Computed values

## (001)-oriented Ca3InGa surface (Cmcm), 10.5 Å film
vdW-DF-cx results
density of states within about 0.2 eV of the Fermi level: 0.626 states/eV per atom

## Cs2ZrSe3 (Cmcm), Hf substituting for Zr, 1 in 4
DFT (PBEsol) results
calculated widest gap near the Fermi level: 1.258 eV
calculated gap between filled and empty levels: 1.258 eV

## NbTi5C6 (C2/m)
r²SCAN+SOC results
density of states within about 0.4 eV of the Fermi level: 0.199 states/eV per atom

## (100)-oriented Fe2Ni5 surface (C2/c), 10.9 Å film
DFT-LDA results
work function: 4.3 eV

## Ni2AuIn4, (10-11)-oriented film, about 7 Å thick (on the ordered crystal's own axes), with Ag for the outermost In
DFT (PBEsol) results
work function: 4.3 eV

## diiron trioxide (Fe2O3) (R-3c)
r2SCAN meta-GGA results
largest spin moment on one atom: 0.919 μB
experiment: ordered moment 4.22 μB (powder, for Fe, neutron diffraction)

## (100)-oriented LaPdAuSn2 surface (P4/nmm), 9.2 Å film
r2SCAN meta-GGA results
surface energy: 1.0 J/m²

## trivanadium tetrasulfide (V3S4) (C2/m), (010) surface plane, 7.9 Å film
SOGGA results
remark: not the ground state; doubtful
work function: 4.8 eV

## Cs2ZnS2 (Ibam), Cs-site Rb (RbCs), 1 in 12
HSE06 hybrid DFT results
calculated widest gap near the Fermi level: 3.648 eV
calculated gap between filled and empty levels: 3.648 eV

## Sc2CoSiGe (C2/m)
r²SCAN+rVV10 results
formation energy: -0.9 eV per atom

## Pt3Al (I4/mcm), Co substituting for Al, 1 in 8
PET-OMat-S (machine-learned potential) results
substitution energy: 3.0 eV

## V2W (I4/mmm), vanadium-site Ti (Ti(V)), 1 in 18
HSE06 hybrid DFT results
density of states within about 0.4 eV of the Fermi level: 0.968 states/eV per atom